Computed values

With LDA, we obtain for Be3Hg3SeTe5 (P3m1) (remark: doubtful: it includes the strain energy of another functional's geometry) a formation enthalpy of -0.19 eV atom⁻¹.

Calculations on Y₃Co₃Ge (Cmcm) with HSE06 (remark: doubtful: it relaxed to a cell whose proportions differ from the given one's by over 8%) yield a formation enthalpy of -0.07 eV atom⁻¹.

Calculations on CuPdAu₇ (P3̄1m) with LDA (remark: doubtful: it includes the strain energy of another functional's geometry) yield a formation enthalpy of 0.02 eV atom⁻¹.

With SCAN, we obtain for CoGaO3 (P63/mmc) (remark: doubtful: it includes the strain energy of another functional's geometry) a formation enthalpy of -1.67 eV atom⁻¹.

Calculations on Ag₂CdSiS₂Se₂ (C2) with PET-MAD-S 1.6 (machine-learned potential) yield a formation enthalpy of -0.51 eV atom⁻¹.

Calculations on Ga₆N₃As₂Sb (Cm) with r2SCAN yield a formation enthalpy of -0.19 eV atom⁻¹.

Calculations on Ti2Co3Ge (P63/mmc) with SevenNet-0 (machine-learned potential) yield a formation enthalpy of -0.52 eV atom⁻¹.

With r2SCAN, we obtain for Li₂HgSiSe₄ (Pmn2₁) a formation enthalpy of -0.85 eV atom⁻¹.

Calculations on NbWMo₂Co₁₂ (P6̄m2) with PET-OMat-S (machine-learned potential) yield a formation enthalpy of -0.10 eV atom⁻¹.

With PBEsol+D3(BJ), we obtain for C7H4Br2Se (P21/m) (remark: doubtful: it includes the strain energy of another functional's geometry) a formation enthalpy of 0.20 eV atom⁻¹.

With rSCAN, we obtain for cubic BaSi₂ (remark: doubtful: it includes the strain energy of another functional's geometry) a formation enthalpy of -0.40 eV atom⁻¹. In the lab, BaSi2 (Pnma) shows a formation enthalpy of -140 kJ/mol (powder, Knudsen effusion vapour pressures).

Calculations on TiIn₇ (Fm3̄m) with SevenNet-l3i5 (machine-learned potential) yield a formation enthalpy of 0.02 eV atom⁻¹.